Simulation summary

According to r2SCAN, the (110) surface plane of Mn5Fe2Ni3 (space group P4/mmm, #123) (6.0 Å film) has a total magnetic moment per atom of 2.74 Bohr magnetons per atom. According to r2SCAN, BaPdCuSb2 (space group P4/nmm, #129) has a cell parameter a of 4.714 Å and a lattice constant c of 10.88 Å. According to BLYP, the (11-20) surface of RuCu (space group P-6m2) (7.8 Å film) has a workfunction of 4.21 eV. At the RPA@r²SCAN level, ferroelectric LiTaO3 (space group R3c) (remark: doubtful: it includes the strain energy of another functional's geometry) shows a ΔHf of -2.90 eV per atom. When it is measured, the formation enthalpy is -1416 kJ/mol (rhombohedral, powder, 298 K, oxide melt solution calorimetry with thermochemical cycle). According to B1WC, WSi2O6 (space group C2/c, #15) has a calculated maximum gap around the Fermi energy of 1.869 eV and a calculated occupied-unoccupied gap of 1.287 eV. According to HSEsol, the (10-10) surface of Ca2CdO3 (space group P-3m1) (11.7 Å film) has a calculated direct gap Eg,dir of 1.847 eV. According to r2SCAN, Si substituting for Ga (site 6 of 8) in Ga4P3As (space group R3m) (1 in 24) has a substitution energy E_sub of 1.75 eV. At the LDA level, the point defect Pb_Ga in LaGa3 (space group P63/mmc, #194) (1 in 18) shows a DOS within ~0.4 eV of EF of 0.328 states/eV per atom. According to HSE06, the point defect V_Ga^× (site 1 of 3) in Sr3Ga3N5 (space group P-1, #2) (44-atom cell) has a calculated maximum gap around the Fermi energy of 0.939 eV, a calculated occupied-unoccupied gap of 0.939 eV, a net spin magnetic moment per cell of 3 μB and a maximum site-projected spin moment of 0.727 μB. At the HSE06 level, Ba6IrPt (space group R-3, #148) shows a DOS within ~0.2 eV of EF of 0.815 states/eV per atom. According to PET-OMat-S (machine-learned potential), the point defect V_Al^× (next to 4 Sb) in InAl3P2Sb2 (space group P3m1, #156) (32-atom cell, from the pure elements) has an E_f of 2.07 eV. At the PBEsol level, the (10-10) surface plane of Sc4IrCu2Al (space group R-3m, #166) (6.6 Å film) shows a surface formation energy of 1.70 J m-2. At the MACE-MPA-0 (machine-learned potential) level, Ta2Nb3Pt (space group Cmmm, #65) shows a GH of 56.15 GPa, a modulus of elasticity (Hill average) of 154.3 GPa, an ω_max(Γ) of the simulation cell of 189.3 1/cm, a Poisson's ratio (Voigt–Reuss–Hill average) of 0.374, a polycrystalline longitudinal sound velocity of 4.640 km s⁻¹ and a transverse wave speed cT in a polycrystalline solid of 2.079 km s⁻¹. At the LDA level, a neutral Se vacancy (site 2 of 2) in Ge8SSe2Te5 (space group P1) (48-atom cell, from the pure elements) (remark: doubtful: it includes the strain energy of another functional's geometry) shows an E_f of 2.63 eV. At the r²SCAN+D3(BJ)-ATM level, Cu3SbTe4 (space group Pmn21) shows a ΔHf of -0.06 eV per atom. At the r2SCAN level, the (100) surface plane of Sr4CaS5 (space group I4/mmm, #139) (8.4 Å film) shows a surface formation energy of 0.90 J m-2. According to PBEsol, the (010) surface plane of Pb4SnSe2Te3 (space group Imm2, #44) (12.6 Å film) has an E_vac − E_VBM of 4.36 eV. According to r2SCAN, the (11-20) surface plane of VO (space group R-3m, #166) (7.9 Å film) (remark: doubtful) has a DOS within ~0.2 eV of EF of 0.409 states/eV per atom, a spin polarisation of the electronic states near the Fermi level of 97.22 % and a maximum site-projected spin moment of 2.267 μB. At the r²SCAN+SOC level, a free-standing 2D crystal of PtTa2Se6 shows a workfunction of 5.08 eV. According to r2SCAN, the point defect Pb_Ti (8-fold site) in Ti5Si3 (space group P63/mcm, #193) (1 in 30) has a substitution energy E_sub of 4.49 eV. At the PET-OMat-S (machine-learned potential) level, a neutral Br vacancy (site 1 of 2) in Na2PbMnBr6 (space group R3) (30-atom cell, from the pure elements) shows an E_f of 2.69 eV. According to HSE06, Nb6IrAu (space group Pm-3, #200) has a bulk modulus B0 of 222 GPa. According to mBEEF, La2MnIr3P4 (space group P-4m2) has a DOS within ~0.4 eV of EF of 0.464 states/eV per atom. According to LDA, a (10-10) thin film of AuGa (about 10 Å thick, with In for the outermost Ga) has a DOS within ~0.2 eV of EF of 0.412 states/eV per atom.